DFT results

Compound & Space group & Case & measured & Theory & Result \\
\hline
orthorhombic Sc4ZrN5 & #71 & - & - & LDA & modulus of rigidity 183 GPa; E 437 GPa \\
triclinic Ag3CdSi2AsSe5 & #1 & treated as non-magnetic & - & r2SCAN+rVV10 & crystal density 5.42 g/cc; cohesive energy per atom 3.39 eV/atom \\
rhombohedral Cs6PdSn2 & #166 & - & - & r2SCAN & ΔE_f -0.14 eV/atom \\
Ir3B2 & Fdd2 & dilute Ge solute & - & r2SCAN & solution energy of Ge 1.09 eV; Ge solution enthalpy at saturation 1.76 eV; volume change per Ge solute atom 1.0 Å³ \\
cubic Pr3Pt3Sb4 & #220 & - & - & r2SCAN & ΔE_f -1.14 eV/atom \\
monoclinic ordered Sc0.25Al0.75N & #8 & - & - & r2SCAN & theoretical bandgap 4.25 eV \\
monoclinic ordered Sb2Te1.5S1.5 & #8 & - & - & r2SCAN+rVV10 & V/N 28.9 Å³ per atom \\
monoclinic Pd48GeP15 & #8 & - & - & r2SCAN & B_0 153 GPa \\
MnGa4 & Im-3m & - & - & r2SCAN & magnetic moment per atom 0.00 μB per atom \\
orthorhombic Au2Ga & #36 & - & - & r2SCAN & crystal density 14.93 g/cc; signed distance to the hull of all other phases (positive above) 20 meV/atom; cohesive energy per atom 3.36 eV/atom; total DOS at the Fermi energy 0.16 per eV per atom \\
tetragonal RbNaS & #129 & - & - & r2SCAN & ΔE_f -1.28 eV/atom \\
orthorhombic Ba2La2Se5 & #63 & - & - & DD-RSH-CAM with spin-orbit coupling & theoretical bandgap 2.60 eV \\
tetragonal ZnAl2Se4 & #82 & neutral vacant Al site (Va_Al), Al-rich & - & r2SCAN & formation energy 4.40 eV \\
Aurivillius-phase SrBi2Ta2O9 & #36 & (110) surface plane, against: CdTe & SrBi2Ta2O9 (Cmc21): electron affinity = 3.4 eV (film, XPS) & r2SCAN+rVV10 & ionisation potential from a semi-local functional 6.82 eV; semilocal EA 3.91 eV \\
VNi2Ir & P4/mmm & - & - & PBEsol & modulus of rigidity 139 GPa; E 357 GPa \\
monoclinic ordered Sr0.8Ca0.2O & #12 & - & - & r2SCAN & V/N 16.5 Å³ per atom \\
monoclinic BiCdO2Cl & #11 & - & - & r2SCAN+rVV10 & B_0 58 GPa \\
L12 ScAl3 & Pm-3m & no spin & ScAl3 (L12 ordered cubic, Pm-3m): formation enthalpy = -174 kJ/mol (300 K) & r2SCAN & ΔE_f -0.48 eV/atom \\
monoclinic SnV4O12 & #5 & Co on the Sn site (Co_Sn) & - & the study of a defect (r2SCAN, along one configuration coordinate) & full width at half maximum of the defect emission at 300 K 0.54 eV; HR factor of the defect 7.4 \\
Al4C2SeS & I-4 & B on C's site & - & r2SCAN, against HSE06's band edges & donor depth below E_c 1.47 eV; deepest defect energy level (above the VBM or below the CBM, whichever is closer) 0.82 eV; acceptor charge transition level referenced to the VBM 1.64 eV; classical capture barrier 0.87 eV; acceptor PL peak energy 1.22 eV \\
monoclinic ZrSn2F8 & #12 & - & - & HSE06 & theoretical E_g^dir 5.23 eV \\
orthorhombic V2MnSi6 & #21 & (001) surface plane, slab: large & - & r2SCAN & ΔE_O* (r2SCAN) -1.04 eV \\
hP12-WB2 & P63/mmc & - & - & PBEsol & modulus of rigidity 234 GPa; E 571 GPa \\
monoclinic Th(SeO3)(SeO4) & #14 & - & - & an optimally tuned hybrid (PBE-based, with a spin-orbit correction) & theoretical energy difference ΔE_g between the smallest direct and fundamental band gaps using the optimally tuned (OT) hybrid 0.02 eV \\